Calculated properties

| crystal | symmetry | case | method | remark | result | experiment |
|---|---|---|---|---|---|---|
| (201)-oriented LuMnSi surface | Pnma, #62 | - | r2SCAN | - | surface energy σ 1.67 J m⁻² | - |
| MgGaH₅ | Pnma, #62 | - | r2SCAN+rVV10 | - | calculated density 2.03 g/cm^3; ΔE vs. competing phases 64 meV per atom; cohesive energy E_c 2.42 eV per atom | - |
| B2 ScPt | Pm-3m | - | r2SCAN | - | atomic volume 17.7 Å³/atom | volume 17.48 Å³/atom (diffraction) |
| (101)-oriented BaInSb surface | Pnma, #62 | - | r2SCAN+rVV10 | - | work function 2.91 eV | - |
| Sr₂AuSb | Fm3̄m, #225 | - | Boltzmann equation in r2SCAN+rVV10 | - | mean relative phonon linewidth at 300 K (BTE, r2SCAN) 8.74 % | - |
| In3Se4 | I-42m | (114) surface | r2SCAN+rVV10 | - | surface energy σ 0.27 J m⁻² | - |
| HfSiS | P4/nmm | - | r2SCAN | - | formation energy from the elements -1.27 eV per atom | - |
| (101̄7)-oriented Ga₃Se surface | R3̄m, #166 | - | r2SCAN+rVV10 | - | surface energy σ 0.54 J m⁻² | - |
| AgBSe₂ | Cc, #9 | - | r2SCAN+rVV10 | - | formation energy from the elements -0.13 eV per atom | - |
| ZnAlON | P3m1, #156 | - | r2SCAN | - | Debye sound velocity 4.79 km s⁻¹; fastest elastic wave speed in any crystal direction 8.72 km s⁻¹; speed of the slowest acoustic mode in its slowest direction 3.92 km s⁻¹; characteristic acoustic impedance of the polycrystalline material 37.0 MRayl; minimum lattice thermal conductivity at 300 K (Cahill model) 1.41 W/(m K) | - |
| SiTeS | C2/m, #12 | - | r2SCAN | - | magnetic moment 0.00 μB/atom | - |
| NaS₂ | I4̄2d, #122 | - | r2SCAN | - | κ_L along the highest-κ direction at 300 K (r2SCAN, BTE) 0.69 W/(m K) | - |
| RbHgCl3 | Pnma | - | HSE06 | - | theoretical lowest direct bandgap 4.19 eV | - |
| BaZnO2 | P3121 | - | Boltzmann equation in r2SCAN | - | wave-like tunneling fraction of the lattice thermal conductivity at 300 K from the Boltzmann transport equation with r2SCAN 9.33 %; max/min LTC anisotropy at 300 K (DFT-r2SCAN + BTE) 1.15; lattice contribution to the thermal conductivity along the least conducting axis at 300 K, calculated by solving the BTE with the r²SCAN functional 2.75 W/(m K); mean relative phonon linewidth at 300 K (BTE, r2SCAN) 3.16 %; r2SCAN BTE lattice thermal conductivity at 300 K, averaged over x, y and z 2.89 W/(m K); direction-averaged κ_L (r2SCAN, 300 K, 20 nm grains) 1.26 W/(m K) | - |
| Bi4O7 | P-1 | - | a photodiode's simulation (drift-diffusion, with HSE06's gap and AMSET on r2SCAN's bands) | - | photodiode 3 dB bandwidth 0.67 GHz; efficiency-bandwidth product 0.67 GHz; photocurrent density at saturation 138.3 A/cm²; QE at 355 nm 100 % | - |
| Rh₂Se₃ | Pbcn, #60 | - | r2SCAN+rVV10 | - | shear elastic modulus 69 GPa; Young's modulus 177 GPa | - |
| (401̄)-oriented PbY₂Te₄ surface | C2/m, #12 | - | r2SCAN+rVV10 | - | surface energy σ 0.39 J m⁻² | - |
| La6Rh3Pd | R3 | (01-12) surface | r2SCAN | - | surface energy σ 0.77 J m⁻² | - |
| Zn2Sn2Sb3P | C2 | - | r2SCAN | - | κ_L along the highest-κ direction at 300 K (r2SCAN, BTE) 10.76 W/(m K) | - |
| Na4IrO5 | I4 | - | r2SCAN | - | calculated density 4.93 g/cm^3; ΔE vs. competing phases 75 meV per atom; cohesive energy E_c 3.96 eV per atom | - |
| MgZn2Se3 | Cmc21 | temperature: 300 | derived from AMSET without the carriers' screening of phonons (r2SCAN's bands fitted to HSE06's, with spin-orbit coupling), and from the phonons' Boltzmann equation (r2SCAN+rVV10) | - | peak n-type ZT at 900 K with the lattice thermal conductivity scaled from 300 K 0.12 | - |
| orthorhombic Sr₂Si | - | - | AMSET without the carriers' screening of phonons (r2SCAN's bands fitted to HSE06's, with spin-orbit coupling) | - | relative contribution of polar optical phonons to electron scattering in the pure crystal at 900 K 96 %; thermoelectric power factor (PF) anisotropy ratio, best/worst axis, with electron doping optimised for the best axis (AMSET, T = 900 K) 1.5; AMSET power factor at 900 K and optimal electron doping along the most favourable axis 13.1 μW/(cm K²); AMSET n-type conductivity at 900 K for n = 10¹⁹ cm⁻³ 42 S/cm; μ_e (n = 10¹⁹ cm⁻³, 900 K, AMSET) 26 cm2/V·s | - |
| Y₂CrSbO₇ | Imma, #74 | - | r2SCAN+U | - | calculated density 5.82 g/cm^3; ΔE vs. competing phases -13 meV per atom | - |
| chalcopyrite ZnSiAs₂ | - | - | HSE06, on the structure from r2SCANh, of the electrons alone, at long wavelengths | - | HSE06 refractive index 3.196; birefringence Δn calculated with HSE06 0.024 | refractive index 3.19 (chalcopyrite, at 10600 nm) |
| L12 Mg3In | Pm-3m | - | r2SCAN | - | atomic volume 22.1 Å³/atom | - |
| BaAg₂Te₂ | Pnma, #62 | - | HSE06+D3 | - | atomic volume 28.3 Å³/atom | - |
| Gd₃YO₆ | R3̄, #148 | temperature: 300 | Boltzmann equation in the hybrid HSE06 | without scattering by spins | direction-averaged lattice thermal conductivity κ_lat at 300 K from the HSE06 phonon BTE 9.58 W/(m K); κ_L along the lowest-κ direction at 300 K (HSE06, BTE) 9.02 W/(m K); lattice thermal conductivity anisotropy ratio κ_max/κ_min at 300 K (BTE, HSE06) 1.09 | - |
| (101)-oriented HfTi₅N₅ surface | C2/m, #12 | - | r2SCAN | - | surface energy σ 1.71 J m⁻² | - |
| (101)-oriented Fe₅B₃ surface | I4/mcm, #140 | - | r2SCAN | - | work function 4.59 eV | - |
| ZnSc₂S₄ thiospinel | - | temperature: 300, grain: 20, mass of: Sc, mass: 27.0 | Boltzmann equation in r2SCAN, with Sc's mass set to 27 | - | share of κ_lat due to interband phonon tunnelling at 300 K (r2SCAN, Boltzmann equation, mass substitution on one element) 3.77 %; four-phonon scattering fraction for heat-carrying modes at 300 K from the Boltzmann transport equation with r2SCAN and an altered atomic mass for one element 6.2 %; Λ_50 at 300 K (phonon BTE, r2SCAN, mass of one element changed) 141.5 nm; κ_L along a at 300 K (BTE, r2SCAN, one element's mass modified) 9.57 W/(m K); κ_L along b at 300 K (r2SCAN, phonon BTE, modified mass for one element) 9.57 W/(m K); κ_ph ∥ c (300 K, phonon BTE, DFT-r2SCAN, modified mass for one element) 9.57 W/(m K) | - |
| Ag2P3 | C2/m | - | DD-r2SCANH with spin-orbit coupling | - | E_g^dir − E_g (DD-r2SCANH) 0.54 eV | - |
| (010)-oriented Nb₃Pd surface | Cmmm, #65 | - | r2SCAN | - | surface energy σ 2.24 J m⁻² | - |